crystal, space group, system, method, remark, result, expt.
BaCr₂B₂O₇, No. 5, -, r2SCAN meta-GGA, -, largest spin moment on one atom 2.730 μB, -
LiMnF₅, No. 15, -, PBE+U, -, largest spin moment on one atom 2.920 μB, -
VMnFe₄, No. 187, +3% biaxial strain parallel to (0001), WC, doubtful, largest spin moment on one atom 3.181 μB, -
DyPtBi, No. 216, -, r2SCAN meta-GGA, -, largest spin moment on one atom 4.725 μB, -
CdMnV₂O₆, No. 7, -, r2SCAN meta-GGA, -, largest spin moment on one atom 4.500 μB, -
NaPtFeO₃, No. 70, -, r2SCAN meta-GGA, -, largest spin moment on one atom 4.030 μB, -
YCrO3, R-3c, -, DFT-LDA, not the ground state; doubtful, largest spin moment on one atom 2.653 μB, "YCrO3 (Pnma): ordered moment 2.45 μB (for Cr, at 12 K, by neutron diffraction, on a powder)"
Cs4MnAs2Cl12, R-3m, +0.75% uniaxial strain along [1-100], DFT (PBEsol), -, "largest spin moment on one atom 4.202 μB; energy relative to the unstrained cell 0.125 meV/atom; uniaxial stress, positive in tension 0.173 GPa", -
HfRuTi₂O₈, No. 3, in the unit cell of HfZrTi₂O₈, DFT (PBE), -, largest spin moment on one atom 1.096 μB, -
Eu₃Co₄Si₄, No. 71, -, PBE+U, -, largest spin moment on one atom 6.670 μB, -
RbFeTe₂, No. 15, -1.5% biaxial strain parallel to (100), DFT (PBE), -, "largest spin moment on one atom 2.901 μB; energy relative to the unstrained cell 1.231 meV/atom; mean in-plane stress, positive in tension -0.350 GPa", -
NiMn₂SnO₆, No. 146, "+3% biaxial strain parallel to (0001), zero out-of-plane strain", HSE03, -, largest spin moment on one atom 4.399 μB, -
LaMnSn₂, No. 63, -, DFT (PBE), -, largest spin moment on one atom 3.150 μB, -
BiCrMn₆O₁₂, No. 8, -, PBE+U, -, largest spin moment on one atom 4.000 μB, -
HfWTi₂O₈, No. 115, "+3% biaxial strain parallel to (110), zero out-of-plane strain", DFT (PBE), -, "largest spin moment on one atom 0.505 μB; energy relative to the unstrained cell 19.51 meV/atom; mean in-plane stress, positive in tension 8.584 GPa", -
GdCr₄Si₂, No. 136, -, PBE+U, -, largest spin moment on one atom 6.910 μB, -
CaCuCrF₆, No. 163, -, r2SCAN meta-GGA, -, largest spin moment on one atom 2.910 μB, -
Y₉Co₂As₄, No. 127, -, DFT (PBE), -, largest spin moment on one atom 0.000 μB, -
Li₄Ag₂CoO₄, No. 137, -, PBE+U, -, largest spin moment on one atom 2.660 μB, -
CrGaS₂I₂, -, nanosheet, r2SCAN meta-GGA, -, largest spin moment on one atom 3.009 μB, -
WVMo₂Te₈, No. 156, -, r2SCAN meta-GGA, -, largest spin moment on one atom 1.202 μB, -
Ba₄TiV₂O₁₀, No. 139, -, r2SCAN meta-GGA, -, largest spin moment on one atom 0.990 μB, -
CsNa₂NiF₅, No. 127, -, r2SCAN meta-GGA, -, largest spin moment on one atom 1.720 μB, -
NbZr2TiO8, P-4m2, -, r2SCAN meta-GGA, -, largest spin moment on one atom 0.429 μB, -
cubic perovskite KMnF₃, No. 221, "+2% biaxial strain parallel to (001), zero out-of-plane strain", BLYP, -, largest spin moment on one atom 4.489 μB, "unstrained KMnF3 (perovskite, Pm-3m): ordered moment 5 μB (for Mn)"
CrGeTe₃, -, "nanosheet, in the unit cell of CrSiTe₃", RPBE, -, largest spin moment on one atom 2.810 μB, -
Rb₃MnF₇, No. 127, -, PBE+U, -, largest spin moment on one atom 2.970 μB, -
perovskite KNiF₃, -, -, DFT (PBE), -, largest spin moment on one atom 1.540 μB, "ordered moment 2.2 μB (cubic, for Ni, 4.2 K)"
Mn₂HgTe₃, No. 119, ferromagnetic (110) planes stacked antiferromagnetically, DFT (PBEsol), -, largest spin moment on one atom 4.018 μB; energy relative to the ferromagnetic start -178.4 meV per Mn atom, -
KBe₃NiF₉, No. 188, -, PBE+U, -, largest spin moment on one atom 1.860 μB, -
barium monoferrite (BaFe₂S₄), -, -, PBE+U, -, largest spin moment on one atom 3.669 μB, -
Bi3VNbO9, P21, -, r2SCAN meta-GGA, -, largest spin moment on one atom 0.990 μB, -